DFT (PBE) gives the V_Zr⁰ defect in TiZrS₄ (space group No. 11) (24-atom cell, from the pure elements) (remark: doubtful: it includes the strain energy of another functional's geometry) an E_form of 5.80 eV. Measurements on undoped Li3Sb (β, Fm-3m) find a band gap of 1.25 eV. DFT (PBE) predicts that the V_Sb⁰ defect in Li₃Sb (space group No. 225) (32-atom cell) (remark: doubtful: the moment doesn't fit the electron count, so bands are partly filled on this k-mesh) has a theoretical widest band gap in the vicinity of the Fermi level of 0.240 eV and a theoretical energy of the lowest unoccupied state relative to the highest occupied state of 0.000 eV. MACE-MPA-0 (machine-learned potential) predicts that the SnPbTe₂ (0 1 0) surface (space group No. 12) (4.6 Å film) has an E_surf of 0.14 J m-2. DFT (PBEsol) predicts that Te substituting for Br in LiH2OBr (space group Cmcm) (25% Te) (remark: doubtful) has a total magnetic moment per cell of 0.168 μB and a largest single-site spin moment (m_max) of 0.067 μB. When SiO2 (amorphous) is measured, the ionisation energy is 9.4 eV. HSE06+D3(BJ) predicts that the (0001) surface of alpha-quartz SiO2 (space group P3121) (12.7 Å film) has an ionization potential of 9.59 eV. DFT (PBE) predicts that InGaYN₃ (space group No. 9) has an average distance d_avg from In to the 4 nearest atoms of 2.191 Å. PET-OMat-S (machine-learned potential) gives the V_Al⁰ defect (10-fold site) in Al₃Ca₂As₃ (space group No. 99) (32-atom cell, from the pure elements) an E_form of 0.04 eV. DFT (PBE) predicts that the hexagonal close-packed Tc (10-10) surface (9.4 Å film) has a D(E) averaged from about 0.2 eV below to about 0.2 eV above E_F of 1.045 states/eV per atom. DFT-LDA predicts that the (110) surface of Cr3Te (space group Fm-3m) (4.2 Å film) has an E_surf of 1.18 J m-2. DFT (r2SCAN) gives the VTiGe₂Si₂ (1 0 0) surface (space group No. 5) (4.2 Å film) (remark: doubtful: it includes the strain energy of another functional's geometry) an E_surf of 1.42 J m-2. Experimentally, BN (hexagonal (layered), P63/mmc) has a smallest direct gap of 6.42 eV (film, 300 K, photocurrent excitation spectroscopy). DFT-LDA gives an atomically thin sheet of BN (space group No. 42) (1 layer) a theoretical smallest valence-to-conduction band gap at the same k-point of 4.573 eV. MACE-MPA-0 (machine-learned potential) gives Al₃NiPtRh (space group No. 38) (remark: without LO-TO splitting) a highest-frequency Γ mode without LO–TO splitting of 326 cm⁻¹. HSEsol gives InCu₂ScO₄ (space group No. 164) a theoretical widest band gap in the vicinity of the Fermi level of 2.198 eV and a theoretical energy of the lowest unoccupied state relative to the highest occupied state of 2.198 eV. DFT (PBE) gives the Si_B defect in CaB₂PtO₆ (space group No. 148) (25% Si) a lattice parameter a of 4.947 Å, a c-axis lattice parameter of 16.10 Å, a mean dopant-site bond length (CN = 3) of 1.626 Å and a volume change per atom of 3.617 %. r²SCAN+rVV10 predicts that Ru₂BiTiO₆ (space group No. 146) (remark: doubtful: it includes the strain energy of another functional's geometry) has an enthalpy of formation of -1.64 eV atom⁻¹. MACE-MPA-0+D3(BJ) (machine-learned potential) gives an atomically thin sheet of MoWS₄ (space group No. 8) (2 layers) a cleaving energy of 0.53 J m-2. DFT (PBE) gives the C_N defect (site 2 of 4) in α-Si₃N₄ (1 in 16) (remark: doubtful) a total magnetic moment per cell of 0.500 μB and a largest single-site spin moment (m_max) of 0.117 μB. optB86b-vdW predicts that an atomically thin sheet of 2H-WTe₂ (2 layers) has an ionization potential of 4.82 eV. hybrid DFT (HSE06) gives the TiHfO₄ (1 0 0) surface (space group No. 5) (4.8 Å film) an electron affinity of 3.53 eV. DFT (PBEsol) predicts that Ba5Ta2Nb2O15 (space group P-3m1) has a lattice parameter a of 5.767 Å, a c-axis lattice parameter of 11.73 Å, a crystallographic density D_x of 7.244 g cm⁻³, a mean nearest-neighbour (NN) spacing of 2.088 Å and an average distance d_avg from Ba to the 12 nearest atoms of 2.895 Å. DFT-LDA predicts that a (10-10) slab of InSc₂ (about 9 Å thick) has a D(E) averaged from about 0.2 eV below to about 0.2 eV above E_F of 1.049 states/eV per atom. WC predicts that In₆SbAs₂P₃ (space group No. 157) has a speed of sound (longitudinal, polycrystalline) of 4.236 km/s, a transverse sound velocity v_t of the polycrystalline aggregate of 2.257 km/s and an elastic-constant Debye temperature T_D of 246.9 K. DFT (PBEsol) gives a (010) film of CoB (about 11 Å thick) an E_vac − E_F of 5.17 eV. DFT (PBEsol) predicts that the V_B⁰ defect in TiTaB₄ (space group No. 191) (24-atom cell) has a D(E) averaged from about 0.4 eV below to about 0.4 eV above E_F of 0.166 states/eV per atom.